First-principles data

## InGaO3 (Cm), (001) in-plane biaxial strain of +3.6%
DFT (PBE) results
remark: doubtful
hole mass (harmonic mean over directions): 0.644 m_e

## CaAl2SnO6 (R-3), at 3 GPa
DFT (PBEsol) results
lowest optical phonon at the zone centre (negative if imaginary): 156.5 cm⁻¹
mean electronic relative permittivity: 3.216
long-wavelength refractive index (mean over directions): 1.793
birefringence (extraordinary less ordinary index): -0.113

## NbWTi2O8 (Immm), uniaxial strain ∥ [100]: +4.5%, transverse dimensions constant
r2SCAN meta-GGA results
density of states within about 0.4 eV of the Fermi level: 0.619 states/eV per atom
energy relative to the unstrained cell: 24.69 meV/atom
uniaxial stress, positive in tension: 15.78 GPa

## PtNiSi2 (Pmn2_1), uniaxial [010] strain of +3%
r2SCAN meta-GGA results
density of states within about 0.2 eV of the Fermi level: 0.270 states/eV per atom

## Na2LaYO4 (C2/m), -3% uniaxial strain along [100], other dimensions held
r2SCAN meta-GGA results
energy relative to the unstrained cell: 4.480 meV/atom
uniaxial stress, positive in tension: -3.142 GPa

## Nb2RuCo3 (P6_3/mmc)
SCAN results
remark: doubtful: it includes the strain energy of another functional's geometry
formation energy: -0.13 eV/atom

## Cs5RbCl6 (P2/m)
WC results
lowest optical phonon at the zone centre (negative if imaginary): 35.63 cm⁻¹

## ZrPtSi2 (Pmn2_1)
DFT (PBE) results
density: 8.925 g/cm³
mean distance to the nearest neighbour: 2.595 Å
lattice constant a: 4.092 Å
lattice constant b: 5.822 Å
lattice constant c: 5.349 Å
mean distance from the Pt site to its 7 nearest neighbours: 2.590 Å

## TiNI, 2D slab, uniaxial ε = +4% along the shortest lattice translation
DFT (PBEsol) results
transverse strain in the plane: -1.228 %

## CdZnGa4O8 (F-43m), -1.2% uniaxial strain along [110]
DFT (PBEsol) results
mean electron effective mass: 0.22 m_e

## In2O3 (R-3)
CHGNet 0.3.0+D3(BJ) (machine-learned potential) results
volume: 13.7 Å³/atom
measured: In2O3 (R-3c): volume 12.61 Å³/atom (diffraction)

## Ge4C (I-4m2)
DFT (PBEsol) results
density of states within about 0.2 eV of the Fermi level: 0.082 states/eV per atom

## Ta2WTiSi4 (Pmm2)
r2SCAN meta-GGA results
density of states within about 0.2 eV of the Fermi level: 0.409 states/eV per atom

## Sc2InN3 (I4/mmm), uniaxial [110] strain of -0.75%
DFT (PBEsol) results
volume: 11.6 Å³/atom

## CoNi2Cu (C2/m), (001) plane strained biaxially by +2%, remaining dimensions unchanged
DFT (PBE) results
density of states within about 0.2 eV of the Fermi level: 1.074 states/eV per atom
mean Fermi velocity: 2.618 10⁵ m/s
spin polarisation near the Fermi level: -67.34 %
largest spin moment on one atom: 1.740 μB

## BaTiO3 (Pm-3m), on the lattice of PbTiO3
r2SCAN meta-GGA results
bulk modulus: 229 GPa
measured: unstrained BaTiO3 (cubic perovskite, Pm-3m): bulk modulus 200 GPa

## TiMoH (Cm)
DFT-LDA results
volume: 10.9 Å³/atom

## LiAg2 (P2/m)
DFT-LDA results
density of states within about 0.2 eV of the Fermi level: 0.249 states/eV per atom

## Hg2PbS2Se (I-4m2)
DFT (PBEsol) results
density: 7.030 g/cm³
mean distance to the nearest neighbour: 2.626 Å
lattice constant a: 4.357 Å
lattice constant c: 18.70 Å
mean distance from the Pb site to its 4 nearest neighbours: 2.819 Å

## TiVMoN3 (P3m1)
SevenNet-0 (machine-learned potential) results
volume: 9.6 Å³/atom

## V2Mo4FeNi6 (R-3m)
DFT (PBE) results
largest spin moment on one atom: 2.320 μB

## HfCoNi2Si4 (Pm), uniaxial [100] strain of +2%
DFT (PBEsol) results
density of states within about 0.2 eV of the Fermi level: 0.416 states/eV per atom
energy relative to the unstrained cell: 1.496 meV/atom
uniaxial stress, positive in tension: 2.113 GPa

## W2Mo2Se5Te3 (P3m1)
rev-vdW-DF2 results
volume: 22.3 Å³/atom

## TaCo2Al (P4/mmm)
DFT (PBE) results
density of states within about 0.2 eV of the Fermi level: 0.740 states/eV per atom
mean Fermi velocity: 3.573 10⁵ m/s
shear modulus (Hill average): 93.05 GPa
Young's modulus (Hill average): 241.7 GPa
elastic constant C11: 309.8 GPa
elastic constant C12: 142.5 GPa

## NbTi2MoS8 (P-6m2)
DFT-LDA results
remark: doubtful: it includes the strain energy of another functional's geometry
formation energy: -1.23 eV/atom

## Co3Ag (Pmmm), (001) in-plane biaxial strain of +1.5%
EAM (force field) results
volume: 13.0 Å³/atom

## Fe2Co2PdNi (Cm)
EAM (force field) results
bulk modulus: 155 GPa

## W3Nb (Pm-3m)
DFT (PBE) results
lowest optical phonon at the zone centre (negative if imaginary): 100.0 cm⁻¹

## HfSi5N8 (Pm)
GFN1-xTB (tight binding) results
lowest optical phonon at the zone centre (negative if imaginary): 51.61 cm⁻¹

## CsRbAgBiCl6 (F-43m)
TPSS results
hole mass (harmonic mean over directions): 0.454 m_e

## ThAu2Al2 (P4/nmm), -1.5% biaxial strain in the (110) plane
DFT (PBEsol) results
density of states within about 0.2 eV of the Fermi level: 0.408 states/eV per atom
energy relative to the unstrained cell: 5.545 meV/atom
mean in-plane stress, positive in tension: -2.921 GPa

## CuPt-ordered GaAlAs2 (R3m), +0.75% uniaxial strain along [0001]
PET-OMat-S+D3(BJ) (machine-learned potential) results
volume: 23.0 Å³/atom